First-principles data

Q: What does r²SCAN+U give for NiTiTeO6 (P-31c)?
A: The bulk modulus B is 150 GPa.

Task: estimate the r²SCAN+rVV10 result for the (101) surface of KAg2SbS4 (I-42m).
Answer: specific surface energy 0.34 J/m^2

Q: What does r²SCAN+U give for SrSiF6 (No. 166)?
A: The magnetic moment per atom is 0.00 μB per atom.

Q: What does DFT-HSE06 give for beta-Ga2Se3?
A: The calculated lowest direct bandgap is 2.11 eV and the calculated SOC-corrected band gap is 2.04 eV.
Experimentally, it has a band gap of 2.28 eV (optical absorption edge) and a band gap of 2.04 eV (β, 77 K, indirect, electroabsorption).

Q: What does r²SCANh give for Ga16Mg8Si8As31P (No. 8)?
A: The ΔH_f is -0.45 eV atom⁻¹.

Q: What does DFT-r2SCAN give for NpSc2O6 (No. 150)?
A: The surface energy weighted by Wulff facet area fractions is 1.051 J/m^2, the degree of elongation of the equilibrium particle shape is 1, the particle sphericity from the Wulff construction is 0.93 and the formation energy at a particle size of 5 nm is -3.357 eV atom⁻¹.

Q: What does r²SCAN+D4 give for the SbTeO3Cl (100) surface (No. 62)?
A: The ionization energy is 6.63 eV.

Task: estimate the DFT-r2SCAN result for Y4BiSe2 (Cmcm).
Answer: ΔH_f -1.46 eV atom⁻¹

Q: What does DFT-r2SCAN give for an isolated Sn solute atom in Hf6CN2 (No. 162)?
A: The E_sol(Sn) is 2.02 eV, the solution energy of Sn at the solubility limit is 3.10 eV and the lattice volume change per dissolved tin atom is 1.4 Å^3.

Q: What does r²SCANh give for CuIn3Se5 (P1)?
A: The ΔH_f is -0.68 eV atom⁻¹.

Q: What does DFT-r2SCAN give for interstitial N in Ti4TaN4 (I4/m)?
A: The binding energy of an extra nitrogen atom to the host lattice is 2.64 eV, the relaxation volume of one N interstitial is 1.9 Å^3 and the ΔM_tot of the cell on adding one N atom is 0.00 Bohr magnetons.

Q: What does r²SCAN+U+rVV10 give for WNiSrBaO6 (No. 216)?
A: The calculated lowest direct bandgap is 3.75 eV and the calculated SOC-corrected band gap is 3.54 eV.